[r2SCAN+rVV10] K4PdP2O8 in P-1, No. 2: volume = 14.5 Å³ per atom
[rev-vdW-DF2] 2H-TaS2: volume = 19.6 Å³ per atom [experimental value: volume 19.18 Å³/atom (diffraction)]
[hybrid DFT (HSE06)] TaK3O4 in Fmm2, No. 42: volume = 19.5 Å³ per atom
[DFT (r2SCAN)] SrGeO3 in R-3, No. 148: volume = 12.8 Å³ per atom [experimental value: SrGeO3 (C2/c): volume 15.91 Å³/atom (293 K, diffraction)]